Simulation summary

MoSiC₂ in P4̄m2; SevenNet-l3i5 (machine-learned potential) (remark: doubtful: it relaxed to a cell whose proportions differ from the given one's by over 8%); lowest optical-branch frequency at the BZ center (negative for an imaginary mode) 168.1 cm-1
PdAs2O6 in P-31m; PET-OMat-S (machine-learned potential); lowest optical-branch frequency at the BZ center (negative for an imaginary mode) 143.2 cm-1
GaTe (gallium(II) telluride), two-dimensional structure, +6% biaxial strain in its plane; SevenNet-l3i5+D3(BJ) (machine-learned potential); lowest optical-branch frequency at the BZ center (negative for an imaginary mode) 32.98 cm-1
4H-silicon carbide; MACE-MPA-0 (machine-learned potential); lowest optical-branch frequency at the BZ center (negative for an imaginary mode) 186.3 cm-1
ZrVSi₂ in Pmmm; PET-OMAD-S (machine-learned potential); lowest optical-branch frequency at the BZ center (negative for an imaginary mode) -74.04 cm-1
MgGaCH in P4/mmm, on the lattice of MgAlCH; SevenNet-l3i5 (machine-learned potential); lowest optical-branch frequency at the BZ center (negative for an imaginary mode) -278.7 cm-1
Pb₂AlBiO₆ in P4/mmm; DFT (LDA); lowest optical-branch frequency at the BZ center (negative for an imaginary mode) -100.4 cm-1
SnGe₂C in P3m1; vdW-DF; lowest optical-branch frequency at the BZ center (negative for an imaginary mode) 39.41 cm-1
Nb₂TiTaO₈ in Pmmm; PET-OMat-S (machine-learned potential); lowest optical-branch frequency at the BZ center (negative for an imaginary mode) 19.14 cm-1
AlBN2 in P-4m2, +3.6% shear strain between [100] and [001]; PET-MAD-S 1.6+D3(BJ) (machine-learned potential); lowest optical-branch frequency at the BZ center (negative for an imaginary mode) 447.7 cm-1
cubic perovskite yttrium orthoaluminate; DFT-PBEsol; lowest optical-branch frequency at the BZ center (negative for an imaginary mode) -80.08 cm-1; direction-averaged optical dielectric constant 4.682; n_avg (long-wavelength limit, mean over directions) 2.164; Δn (ne − no) 0.000 [expt.: YAlO3 (Pnma): refractive index = 1.95 (298 K, Ce-activated), size of the birefringence = 0.017 (single crystal, at 589 nm); YAlO3 (orthorhombic distorted perovskite (Pbnm), Pnma): electronic permittivity = 3.625 (single crystal, along b, 300 K, spectroscopic ellipsometry)]
YBiO₄ in I4₁/amd; MACE-MPA-0 (machine-learned potential); lowest optical-branch frequency at the BZ center (negative for an imaginary mode) 11.23 cm-1
MoTaS4 in P-6m2; rVV10; lowest optical-branch frequency at the BZ center (negative for an imaginary mode) 22.84 cm-1
Na₂MgZnAs₂ in P4̄m2; DFT (LDA); lowest optical-branch frequency at the BZ center (negative for an imaginary mode) 100.7 cm-1
double perovskite barium magnesium tungstate in Fm3̄m, -4.5% uniaxial strain along [001]; MACE-MPA-0 (machine-learned potential); lowest optical-branch frequency at the BZ center (negative for an imaginary mode) 96.85 cm-1
Ga in Cmce, -3.6% biaxial strain in the (001) plane; SevenNet-0 (machine-learned potential) (remark: doubtful: it relaxed to a cell whose proportions differ from the given one's by over 8%); lowest optical-branch frequency at the BZ center (negative for an imaginary mode) 59.00 cm-1
BaTiIr₆Si₄ in P6/mmm; MACE-MPA-0 (machine-learned potential); lowest optical-branch frequency at the BZ center (negative for an imaginary mode) -124.9 cm-1
GeSi3O8 in Cmmm, +3% biaxial strain in the (010) plane, other dimensions held; DFT-PBE; lowest optical-branch frequency at the BZ center (negative for an imaginary mode) 221.5 cm-1
HfIr₂ in Fd3̄m; DFT (LDA); lowest optical-branch frequency at the BZ center (negative for an imaginary mode) -91.82 cm-1
ZnSc₂Se₂Te₂ in C2; SevenNet-l3i5 (machine-learned potential); lowest optical-branch frequency at the BZ center (negative for an imaginary mode) 48.10 cm-1
Ti₂SiGe in P6̄m2, -2.4% biaxial strain in the (0001) plane; DFT-r2SCAN; lowest optical-branch frequency at the BZ center (negative for an imaginary mode) 185.4 cm-1
RhNiAl₂ in P4/mmm; DFT-PBEsol; lowest optical-branch frequency at the BZ center (negative for an imaginary mode) 154.4 cm-1
Mg₃ZnO₄ in P4/mmm; MACE-MPA-0+D3(BJ) (machine-learned potential); lowest optical-branch frequency at the BZ center (negative for an imaginary mode) 139.2 cm-1
beta-silicon nitride in P6₃/m, -0.5% uniaxial strain along [0001]; DFT-PBE; lowest optical-branch frequency at the BZ center (negative for an imaginary mode) 177.9 cm-1; direction-averaged optical dielectric constant 4.262; n_avg (long-wavelength limit, mean over directions) 2.064; Δn (ne − no) 0.016 [expt.: unstrained Si3N4 (P63/m): electronic permittivity = 4; unstrained Si3N4 (β, P63/m): refractive index = 2.05 (at 589 nm, least principal value)]